Computed values

Cu3 Mo1 O3 (P4mm, no. 99) by r2SCAN -> V/N 13 Å³/atom
Ge1 O5 W1 (P-1, no. 2) by r2SCAN+rVV10 -> V/N 10 Å³/atom
F2 Nb1 O4 V1 (P2_1/c, no. 14) by r2SCAN+rVV10 -> V/N 15 Å³/atom
CsNa2YBi2 (Pbcm) by r2SCAN -> V/N 39 Å³/atom
Hf5 Mo1 N6 (C2/m, no. 12) by r2SCAN -> V/N 11 Å³/atom
Al2 O5 Si1 (Cmcm, no. 63) by HSE06 -> V/N 9 Å³/atom; vs experimental value: Al2 O5 Si1 (P-1): volume 9.13 Å³/atom (diffraction)
Ag4 O5 W1 (I-4, no. 82) by HSE06 -> V/N 19 Å³/atom
Co3O2(BO3) (Pbam) by r2SCAN+U -> V/N 9 Å³/atom; vs experimental value: volume 9.47 Å³/atom (diffraction)
SrNd2Cu2O6 (I4/mmm) by r2SCAN -> V/N 13 Å³/atom
AuSn5Ge (P3m1) by r2SCAN -> V/N 30 Å³/atom
Se3 Th2 (Pnma, no. 62) by r2SCAN -> V/N 27 Å³/atom
N5 Na3 Si3 (P2_1, no. 4) by HSE06 -> V/N 11 Å³/atom
CeScCdH7 (Pm) by r2SCAN+rVV10 -> V/N 10 Å³/atom
Se2 Si1 (P2_1/c, no. 14) by r2SCAN+rVV10 -> V/N 27 Å³/atom; vs experimental value: Se2 Si1 (Ibam): volume 28.25 Å³/atom (diffraction)
C2 Ta3 (R-3m, no. 166) by r2SCAN -> V/N 13 Å³/atom
Y2MoO5 (P2/m) by r2SCAN -> V/N 13 Å³/atom